crystal & symmetry & system & functional & remark & result & measured \\
\hline
SrAu2Ag2 & I4/mmm & Pd substituting for Ag, 1 in 10 & r2SCAN+SOC & - & density of states N(E) averaged over approximately EF ± 0.4 eV 0.303 states/eV per atom & - \\
cubic Sr4BiTe3 & Pm-3m & - & r2SCAN+SOC & - & density of states N(E) averaged over approximately EF ± 0.4 eV 0.434 states/eV per atom & - \\
triclinic Ge3Si11C2 & P1 & substitutional P on the C site (P_C) (next to 4 Si), substituted fraction x = 1/4 & HSE06 hybrid DFT & doubtful: the cell isn't fully relaxed & density of states N(E) averaged over approximately EF ± 0.4 eV 0.100 states/eV per atom & - \\
Zr3TiN4 & Cmmm & neutral N vacancy (next to 1 Ti and 5 Zr), 32-atom cell & HSE06 hybrid DFT & - & density of states N(E) averaged over approximately EF ± 0.4 eV 0.304 states/eV per atom & - \\
triclinic Hf3Ni7 & P-1 & substitutional Ti on the Hf site (Ti_Hf) (12-fold site), 8.33% Ti substitution & HSE06 hybrid DFT & - & density of states N(E) averaged over approximately EF ± 0.4 eV 0.418 states/eV per atom & - \\
hexagonal Zr6RuSi2 & P-62m & - & WC & - & density of states N(E) averaged over approximately EF ± 0.4 eV 1.009 states/eV per atom & - \\
monoclinic Ti6V2CN3 & Cm & - & r2SCAN+rVV10 & - & density of states N(E) averaged over approximately EF ± 0.4 eV 0.611 states/eV per atom & - \\
tetragonal La8Ge5Sn & I-4 & neutral Ge self-interstitial (Ge_i), 28 atoms/cell & DFT-LDA & - & density of states N(E) averaged over approximately EF ± 0.4 eV 0.630 states/eV per atom & - \\
Ti6Ni7Al16 & Fm-3m & Cd substituting for Al (12-fold site), 1 in 16 & DFT (PBEsol) & - & density of states N(E) averaged over approximately EF ± 0.4 eV 0.443 states/eV per atom & - \\
MgPd2Cu & C2/m & Zn substituting for Cu, 1 in 8 & DFT-LDA & - & density of states N(E) averaged over approximately EF ± 0.4 eV 0.235 states/eV per atom & - \\
trigonal LiBa3Nb2O9 & P-3m1 & neutral Li antisite on the Nb site (Li_Nb), 30 atoms/cell & DFT (PBEsol) & - & density of states N(E) averaged over approximately EF ± 0.4 eV 0.887 states/eV per atom & - \\
Y2Pd6Sb3 & P31m & Sn substituting for Sb, 1 in 9 & HSE06 hybrid DFT & - & density of states N(E) averaged over approximately EF ± 0.4 eV 0.349 states/eV per atom & - \\
monoclinic Sr2ZnIn2 & C2/m & - & r2SCAN+SOC & - & density of states N(E) averaged over approximately EF ± 0.4 eV 0.619 states/eV per atom & - \\
CaLaPd2As2 & P-3m1 & neutral Ca vacancy, 24-atom cell & r2SCAN+SOC & - & density of states N(E) averaged over approximately EF ± 0.4 eV 0.474 states/eV per atom & - \\
La3Y5S8 & R-3m & - & r2SCAN meta-GGA & - & density of states N(E) averaged over approximately EF ± 0.4 eV 0.484 states/eV per atom & - \\
Heusler FeCo2Ge & Fm-3m & - & WC & - & density of states N(E) averaged over approximately EF ± 0.4 eV 1.121 states/eV per atom; spin polarisation of the electronic states near the Fermi level -67.16 %; highest spin moment of any atom 2.842 μ_B & - \\
Hf4BN2 & Cmcm & S substituting for N, 1 in 12 & HISS & - & density of states N(E) averaged over approximately EF ± 0.4 eV 0.237 states/eV per atom & - \\
monoclinic TaW4N5 & Cm & - & DFT (PBEsol) & - & density of states N(E) averaged over approximately EF ± 0.4 eV 0.446 states/eV per atom & - \\
monoclinic HfSi2 & C2/c & - & r2SCAN+SOC & - & density of states N(E) averaged over approximately EF ± 0.4 eV 0.242 states/eV per atom & - \\
tetragonal MgAu2Sn & P4/mmm & - & r2SCAN meta-GGA & - & density of states N(E) averaged over approximately EF ± 0.4 eV 0.311 states/eV per atom & - \\
rhombohedral InGa2BAs4 & R3m & - & DFT (PBEsol) & - & density of states N(E) averaged over approximately EF ± 0.4 eV 0.050 states/eV per atom & - \\
CeMo2CSi2 & P4/mmm & - & DFT (PBEsol) & - & density of states N(E) averaged over approximately EF ± 0.4 eV 1.264 states/eV per atom & - \\
cubic Hf3Zn3N & Fd-3m & substitutional Pt on the Zn site (Pt_Zn) (6-fold site), substituted fraction x = 1/12 & r2SCAN+D3(BJ) & - & density of states N(E) averaged over approximately EF ± 0.4 eV 0.530 states/eV per atom & - \\
rhombohedral Hf2ZrTi5N8 & R3m & - & r2SCAN meta-GGA & - & density of states N(E) averaged over approximately EF ± 0.4 eV 0.382 states/eV per atom & - \\
monoclinic Ti2STe3 & Pm & substitutional Sb on the Te site (Sb_Te) (site 2 of 3), substituted fraction x = 1/12 & r2SCAN+D3(BJ) & - & density of states N(E) averaged over approximately EF ± 0.4 eV 0.386 states/eV per atom & - \\
Tl2WCl4Br2 & C2/m & neutral Br vacancy, 36-atom cell & DFT-LDA & - & density of states N(E) averaged over approximately EF ± 0.4 eV 0.822 states/eV per atom & - \\
monoclinic WB & C2/c & - & r2SCAN+SOC & - & density of states N(E) averaged over approximately EF ± 0.4 eV 0.354 states/eV per atom & - \\
tetragonal Mn2AlB2 & P4/mbm & - & r2SCAN meta-GGA & - & density of states N(E) averaged over approximately EF ± 0.4 eV 0.360 states/eV per atom; spin polarisation of the electronic states near the Fermi level 56.39 %; highest spin moment of any atom 0.582 μ_B & Mn2AlB2 (Cmmm): ordered moment = 0.71 μB (for Mn, at 1.6 K, by neutron diffraction) \\
tetragonal Mg14YSc & P4/mmm & neutral interstitial O (O_i), 64 atoms/cell & DFT (PBEsol) & - & density of states N(E) averaged over approximately EF ± 0.4 eV 0.512 states/eV per atom & - \\
Bi2Te3-type In2Te3 & R-3m & - & LDA (VWN) & - & density of states N(E) averaged over approximately EF ± 0.4 eV 0.393 states/eV per atom & - \\
tetragonal NiAu3 & P4/mmm & neutral interstitial C (C_i), 32 atoms/cell & mBEEF & doubtful: the average over energy may be far from the value at the Fermi level itself, and can even change the other way & density of states N(E) averaged over approximately EF ± 0.4 eV 0.556 states/eV per atom & - \\
hexagonal Mn5Si & P-62m & - & HSE12s & - & density of states N(E) averaged over approximately EF ± 0.4 eV 0.559 states/eV per atom & - \\